Calculated properties

N (Pa-3) was studied in r2SCAN+rVV10, where its theoretical energy gap equals 7.70 eV. As measured, N2 (Pa-3) has an optical gap of 8.5 eV (film, 6 K, VUV absorption).

corundum-type Mg4Ta2O9 (P-3c1) (-1% biaxial strain in the (11-20) plane) was studied in HSEsol, where its theoretical energy gap equals 5.76 eV.

Within r²SCAN, tetragonal HfIr$_{2}$NiGe$_{2}$ (#115) is found to have a theoretical energy gap of 0.00 eV.

Within GGA-PBEsol, HfPt7 (I4/mmm) is found to have a theoretical energy gap of 0.00 eV.